Calculated properties

Q: What does r2SCAN give for tetragonal MnAu14Sn (No. 123)?
A: The net spin moment is 0.29 μ_B/atom.

Q: What does rVV10 give for Pt2Cu3 (R-3m)?
A: The mean atomic volume is 14.0 Å³/atom.

Q: What does PBEsol give for BeAsP (Pna21)?
A: The E_form is -0.20 eV per atom.

Task: estimate the r2SCAN result for ZrTiSe6 (P-1).
Answer: calculated bandgap energy 0.42 eV

Q: What does PBEsol+SOC give for RhNi4 (I4/mmm)?
A: The calculated bandgap energy is 0.00 eV.

Q: What does PET-OMat-S (machine-learned potential) give for monoclinic NiGe2 (No. 12) (+3% [100] uniaxial strain, lateral dimensions fixed)?
A: The E_strain is 6.325 meV per atom and the uniaxial tensile stress (negative in compression) is 4.116 GPa.

Task: estimate the HSE06 result for rhombohedral ordered Ge1.5Si1.5N4 (No. 146).
Answer: calculated lowest direct band-gap energy E_dir 4.755 eV

Task: estimate the PBEsol+DMFT result for orthorhombic Hf2ZrVN4 (No. 47).
Answer: largest local d moment surviving at long times in the paramagnet 2.191 Bohr magnetons and largest instantaneous d-shell moment m_inst 2.556 Bohr magnetons

Q: What does HSE06 give for orthorhombic MnGeO2 (No. 36) (-1% biaxial strain parallel to (010))?
A: The net spin moment is 0.00 μ_B/atom.

Q: What does PBEsol give for Mn2HgGa (P4/mmm)?
A: The calculated bandgap energy is 0.00 eV.

Task: estimate the mBJ result for orthorhombic AsInO3 (No. 62).
Answer: calculated lowest direct band-gap energy E_dir 3.473 eV

Q: What does MACE-MPA-0 (machine-learned potential) give for Y3ScGa4O12 (Pm)?
A: The E_form is -2.83 eV per atom.

Q: What does HSE06 give for TiMnPtZn (I-4m2)?
A: The largest single-site spin moment (m_max) is 4.204 Bohr magnetons.

Task: estimate the TASK result for NaMnBi (P4/nmm).
Answer: largest single-site spin moment (m_max) 4.432 Bohr magnetons
Experimentally, it has an ordered moment of 4.5 μB (for Mn, give or take 0.1, at 16 K, by neutron diffraction).

Task: estimate the r2SCAN result for rhombohedral LaAlO3 (No. 167) (+1% biaxial strain parallel to (10-10)).
Answer: E_strain 1.879 meV per atom and mean in-plane stress (negative in compression) 3.562 GPa

Q: What does r²SCAN+D3(BJ) give for monoclinic TaPt2S3Se3 (No. 8) (+1.2% biaxial strain parallel to (100))?
A: The a-axis lattice constant is 12.82 Å, the unit-cell parameter b is 3.595 Å, the cell length c is 8.481 Å, the D_calc is 8.006 g/cm3, the average distance from each atom to its closest neighbor is 2.425 Å and the distance from tantalum to the closest atom in its first coordination shell is 2.329 Å.

Q: What does PBEsol give for y-Y2Si2O7 (under biaxial strain of +2% in the (001) plane, other dimensions fixed)?
A: The calculated bandgap energy is 5.06 eV.

Task: estimate the PBEsol result for orthorhombic RuRhCo6 (No. 25).
Answer: longest Rh–neighbour distance in the first coordination sphere 2.555 Å

Q: What does HSEsol give for TaRh (Pmma)?
A: The mean atomic volume is 15.2 Å³/atom.

Q: What does PBEsol give for tetragonal Ba2Ag4Sn3Pb (No. 115)?
A: The DOS within ~0.2 eV of E_F is 0.488 states/eV per atom.

Task: estimate the HSE06+D3(BJ) result for orthorhombic SbB2NAs2 (No. 44).
Answer: calculated bandgap energy 0.00 eV

Task: estimate the r2SCAN result for orthorhombic Al4N2AsSb (No. 25).
Answer: DOS within ~0.2 eV of E_F 0.193 states/eV per atom

Q: What does TM give for orthorhombic ZrNbCN (No. 51) (+0.5% biaxial strain parallel to (001))?
A: The DOS within ~0.2 eV of E_F is 0.245 states/eV per atom, the E_strain is 1.091 meV per atom and the mean in-plane stress (negative in compression) is 3.078 GPa.

Q: What does mBJ give for orthorhombic Mg4Mo3WN8 (No. 44) (-1% biaxial strain parallel to (001))?
A: The calculated lowest direct band-gap energy E_dir is 1.778 eV.